Calculated properties

Compound; Space group; System; experimental value; Theory; Remark; Highest optical phonon frequency at Γ [cm^-1]
1T-TaS2; -; external pressure of 2 GPa; TaS2 (2H, P63/mmc) at ambient pressure: highest zone-centre phonon = 400 cm⁻¹ (Raman spectroscopy); PBE+D3(BJ); without LO-TO splitting; 386
anatase TiO2; I41/amd; +2% uniaxial strain along [110], other dimensions held; unstrained TiO2 (anatase, I41/amd): highest zone-centre phonon = 639 cm⁻¹ (powder, Raman); GFN1-xTB (tight binding); without LO-TO splitting; 520
GeSe; -; 2D slab, uniaxial Δa/a0 = +1.5%, with a the shortest lattice vector; -; GGA-PBE; without LO-TO splitting; 233
Sb2STe2; -; 2D slab, both in-plane lattice constants changed by +0.75%; -; SevenNet-l3i5 (machine-learned potential); without LO-TO splitting; 237
tetragonal InCuO; P-42m, #111; -; -; GGA-PBEsol; without LO-TO splitting; 659
tetragonal HgSnSTe; P4/mmm, #123; -; -; GGA-PBE; without LO-TO splitting; 120
cubic ordered Ba0.5Ca0.5Zr0.5Ti0.5O3; F-43m, #216; -; -; MACE-MPA-0 (machine-learned potential); without LO-TO splitting; 793
LiBiSe3; R-3c; -; -; MACE-MPA-0 (machine-learned potential); "doubtful: it relaxed to a cell whose proportions differ from the given one's by over 8%; without LO-TO splitting"; 368
tetragonal Na3Cl2Br; I4/mmm, #139; (110) biaxial strain, ε = +1%; -; GGA-PBEsol; without LO-TO splitting; 193
D03 Ni3Sn; -; -; -; r²SCAN; without LO-TO splitting; 239
tetragonal Ba2Zr2N3F3; P4mm, #99; -; -; PET-MAD-S 1.6 (machine-learned potential); without LO-TO splitting; 853
trigonal B2NP; P3m1, #156; -; -; SevenNet-0 (machine-learned potential); without LO-TO splitting; 948